First-principles data

CrO3 (Cm) by r²SCAN+rVV10 -> theoretical E_gap 0.8 eV; vs experiment: CrO3 (phase not stated): optical gap = 2.0 eV (crystalline phase)
PrLiSb₂ (P4/nmm) by r²SCAN+rVV10 -> crystallographic density Dx 6.28 g/cm³, D(EF) 0.199 per eV per atom
CuK₃C₄ (R-3m) by r2SCAN -> crystallographic density Dx 2.00 g/cm³, energy above the lowest-energy combination of other phases 234 meV atom⁻¹, cohesive energy per atom 4.41 eV per atom
NiLi₂N (P6/mmm) by PBE -> formation energy per atom -0.3 eV per atom
ZnNa₅SiP (P-6m2) by LAK -> theoretical E_gap 0.7 eV
NaWF7 (R3m) by PBE -> net magnetic moment μ 0.0 μB per atom
rubidium niobate (Pbcm) by r2SCAN -> net magnetic moment μ 0.0 μB per atom
Mo₃V₃Ge₂ (R32) by r2SCAN -> bulk modulus B 229 GPa
TiV2O5 (C2/c) by PBE -> theoretical E_gap 0.0 eV
AuLaCs₂Cl₆ (Fm-3m) by r²SCAN+rVV10 -> net magnetic moment μ 0.0 μB per atom
Y₂BaSe₄ (Cm) by HSEsol -> theoretical minimum direct band gap 2.16 eV, crystallographic density Dx 4.75 g/cm³, energy above the lowest-energy combination of other phases 65 meV atom⁻¹; vs experiment: Y2BaSe4 (CaFe2O4 type, Pnma): density = 5.23 g/cm³ (pycnometric)
CdP₈Te (P2) by r²SCAN+rVV10 -> bulk modulus B 29 GPa
thallium indium sulfide-II by r²SCAN+rVV10 -> theoretical E_gap 0.9 eV; vs experiment: TlInS2 (monoclinic layered, C2/c): band gap = 2.23 eV (300 K, optical measurements)
HfGa₂Te₄ (P6₃/mmc) by HSE06 -> theoretical E_gap 0.5 eV
Mn3GeB (Pm-3m) by r2SCAN -> volume per atom 14 Å³/atom
Li₂Cl₂O₆ (Pmn2₁) by G0W0@r²SCAN -> theoretical smallest vertical QP gap minus fundamental QP gap (G₀W₀ without e–h interaction) 0.16 eV
UAsS (P4/nmm) by the free ion's multiplets -> effective magnetic moment of the free f ion at 300 K 3.8 μB
RuLiF₄ (P2₁/c) by r2SCAN -> crystallographic density Dx 4.57 g/cm³, energy above the lowest-energy combination of other phases 34 meV atom⁻¹, cohesive energy per atom 4.21 eV per atom
AlRbSb₂ (Cm) by r²SCAN+rVV10 -> formation energy per atom -0.4 eV per atom
AlMnIr₂ (Pm-3m) by r2SCAN -> volume per atom 14 Å³/atom
PdSe₆Cl₂ (P2₁/c) by HSE06 -> theoretical minimum direct band gap 1.93 eV
BaMn4GeAs2 (P4/mmm) by r2SCAN -> max. atomic moment 3.95 μB, magnetization 0.00 T, energy gain of the FM state over the most stable alternative spin configuration -304 meV per magnetic atom
Tc₂LaKO₆ (Pmma) by r2SCAN -> crystallographic density Dx 6.28 g/cm³, energy above the lowest-energy combination of other phases -79 meV atom⁻¹, cohesive energy per atom 5.76 eV per atom
Rb2CrHf2O6 (C2/m) by r2SCAN (remark: the magnetic order is undecided) -> net magnetic moment μ 0.4 μB per atom